Computed values

As measured, Ge2Sb2Te5 (hexagonal) has an optical gap of 0.5 eV (degenerate p-type, Burstein-Moss shifted). We ran DFT (PBE) on GST (#8) (-3% uniaxial strain along [001]) and found that its calculated energy gap is 0.00 eV.

When ordered Sn0.5Si0.5O2 (#3) (+2% uniaxial strain along [010], other dimensions held) is calculated with r2SCAN meta-GGA, the harmonic average of the effective mass of holes over crystal directions is 4.681 m_0, the strain energy is 0.350 meV/atom and the uniaxial stress σ (positive in tension) is 0.896 GPa.

When tetragonal CuMnAs (-3% biaxial strain in the (001) plane) is calculated with DFT (PBE), the cell volume per atom is 14.0 Å^3/atom.

We ran AM05 on BaSrO2 (R-3m) (-3.6% biaxial strain in the (11-20) plane, other dimensions held) and found that its calculated lowest direct bandgap is 2.276 eV.

When TiSiC2 (#186) is calculated with GW (G0W0@PBEsol), the calculated lowest direct bandgap is 1.751 eV.

We ran r2SCAN meta-GGA on Ta3Nb5P8 (P3m1) and found that its average DOS within approximately ±0.4 eV of the Fermi level is 0.234 states/eV per atom.

We ran DFT (PBE) on CdMnS2 (Cm) (-1.2% uniaxial strain along [100]) and found that its maximum atom-resolved spin moment is 4.179 μB, its strain energy is 0.549 meV/atom and its uniaxial stress σ (positive in tension) is -0.572 GPa.

We ran SevenNet-0 (machine-learned potential) on Pb2TiRuO6 (#87) and found that its cell volume per atom is 12.5 Å^3/atom.

When a sheet of MnBi2Te4 (+1% biaxial strain in its plane) is calculated with DFT (PBE), the net spin moment is 0.71 μ_B/atom.

In the lab, InAs (P63mc) shows a highest zone-centre phonon of 217.2 cm⁻¹ (nanostructure, 78 K, Raman scattering). We ran PBE+D3 on wurtzite indium arsenide (remark: without LO-TO splitting) and found that its highest phonon wavenumber at q = 0 (without LO–TO splitting) is 209 cm⁻¹.

We ran r2SCAN meta-GGA on In2Al4P3As3 (#8) and found that its cell volume per atom is 23.3 Å^3/atom.

When Ba8Pb2AsP (Amm2) is calculated with DFT (PBE), the mass density is 5.251 g/cc, the mean nearest-neighbor separation is 3.411 Å, the unit cell dimension a is 7.504 Å, the unit-cell edge length b is 7.415 Å, the lattice constant c is 18.40 Å and the mean Pb-site bond distance (CN = 9) is 3.704 Å.